DFT results

Q: What does GFN1-xTB (tight binding) give for In2Ga2P3As [P-4m2]?
A: The average volume per atom is 24.4 Å^3/atom.

Task: estimate the LDA result for InMoCa2N [P4/mmm] (remark: doubtful).
Answer: average volume per atom 18.8 Å^3/atom

When ZnBaTe2O7 (Ama2) is measured, the volume is 14.12 Å³/atom (296 K, diffraction).
Q: What does BEEF-vdW give for ZnBaTe2O7 [Ama2]?
A: The average volume per atom is 15.0 Å^3/atom.

Q: What does PET-OMat-S (machine-learned potential) give for Sn2Ge3Se2Te2S [Cm]?
A: The average volume per atom is 27.2 Å^3/atom.